Simulation summary

Compound, Space group, Case, Functional, Result, experiment
monazite-type samarium(III) phosphate, -, -, r2SCAN, electronic permittivity 3.31, -
CuBaB₂O₅, "C2, no. 5", -, r²SCANh, formation energy -2.45 eV/atom, -
tungsten(VI) chloride, "R3̄, no. 148", -, HSE06, calculated band gap 2.94 eV, -
strontium iron arsenide, "I4/mmm, no. 139", -, PBE0, lattice constant a 3.991 Å; lattice constant c 13.016 Å, "a = 3.929, c = 12.317 Å (ThCr2Si2 type, single crystal, 250 K, single-crystal x-ray diffraction)"
L21 InMnCu₂, -, -, PBEsol, lattice constant a 6.092 Å, "a = 6.206 Å (L21, 298 K)"
cubic Laves phase Al₂Gd, -, -, r²SCAN+D4, elastic constant C33 182 GPa; elastic constant C44 68.3 GPa; elastic constant C66 68.3 GPa, "C44 64.61 GPa (4 K, measured elastic constants)"
clinopyroxene calcium magnesium disilicate, -, -, r2SCAN, lattice constant a 9.759 Å; lattice constant b 8.907 Å; lattice constant c 5.260 Å; cell angle β 105.99 degrees, "a = 9.747, b = 8.932, c = 5.249 Å (powder XRD, on the paper's own axes)"
kamiokite (Mo₃Fe₂O₈), -, -, r²SCANh, spin moment of Fe 3.46 μB; spin moment of Mo 0.00 μB, "ordered moment 4.61 μB (hexagonal polar, for Fe, 1.7 K, neutron powder diffraction)"
cubic barium zirconium oxide, "Pm3̄m, no. 221", -, PBE+D3, calculated band gap 3.22 eV, "band gap 4.93 eV (powder, diffuse reflectance)"
L21 SnTiPd₂, -, -, PBE, volume 16.9 Å³/atom, -
hauerite (MnS2), Pa-3, -, PBEsol, isotropic shear modulus 110 GPa; isotropic Young's modulus 270 GPa; isotropic Poisson's ratio 0.224; elastic constant C11 389 GPa; elastic constant C12 50.3 GPa; elastic constant C13 50.3 GPa, -
CsCl-type RhGd, -, -, PBE+D3, longitudinal speed of sound 3.74 km/s; transverse speed of sound 1.62 km/s; Debye temperature 201 K, "Debye temperature 198 K (CsCl type, polycrystal, calorimetric, heat pulse calorimetry)"
CsSbSe₂, "P2₁/c, no. 14", -, r2SCAN, volume 36.9 Å³/atom, volume 35.65 Å³/atom (diffraction)
In₂Li₂GeS₆, "Cc, no. 9", -, r²SCAN+rVV10, cohesive energy 3.75 eV per atom, -
stage-1 rubidium graphite, -, -, PBE, lattice constant a 4.970 Å; lattice constant b 8.608 Å; lattice constant c 23.129 Å, "a = 4.95, c = 22.78 Å (on the paper's own axes)"
HgCl2, Pnma, on the r2SCAN+rVV10 structure, RPA, cohesive energy 1.66 eV per atom, cohesive energy 1.84 eV per atom (heats of formation)